KYS2 (space group R-3m)
functional: WC
B0: 47 GPa

rock-salt barium sulfide (space group Fm-3m, cubic)
functional: GGA-PBEsol
B0: 47 GPa
experimental value: bulk modulus = 55.6 GPa

CsCl-type CuY
functional: GGA-PBEsol
B0: 77 GPa
experimental value: bulk modulus = 70.5 GPa (single crystal, from single-crystal elastic constants)

rhombohedral TiVC (space group R3m, rhombohedral)
functional: PET-MAD-S 1.6 (machine-learned potential)
B0: 165 GPa

cubic ordered CaTe0.75Se0.25 (space group Pm-3m, cubic)
functional: GGA-PBEsol
B0: 43 GPa

MoVC (space group P3m1), on the lattice of TaVC
functional: PET-OMat-S (machine-learned potential)
B0: 172 GPa

orthorhombic Ba2Si (dibarium silicide) (space group Pnma, orthorhombic)
functional: GGA-PBEsol
B0: 26 GPa

cubic K (potassium) (space group Im-3m, cubic)
functional: GGA-PBEsol
B0: 4 GPa
experimental value: bulk modulus = 3.1 GPa (293 K)

tetragonal AlRu2Si (space group P4/mmm, tetragonal), 1/1 superlattice
functional: optB86b-vdW
B0: 239 GPa

tetragonal GaYN2 (space group P-4m2, tetragonal)
functional: PET-OMat-S+D3(BJ) (machine-learned potential)
B0: 131 GPa

wurtzite SiGe (space group P63mc), -1.6% biaxial strain in the (0001) plane
functional: GGA-PBEsol
B0: 91 GPa

SrMg2N2 (space group P-3m1)
functional: GGA-PBEsol
B0: 99 GPa

trigonal MoWCSi (space group P3m1, trigonal)
functional: GGA-PBEsol
B0: 287 GPa

half-Heusler LiInSn (space group F-43m)
functional: GGA-PBEsol
B0: 39 GPa

half-Heusler zirconium nickel tin (space group F-43m, cubic)
functional: PET-OMAD-S (machine-learned potential)
B0: 125 GPa

D022 Ga3Nb
functional: GGA-PBEsol
B0: 139 GPa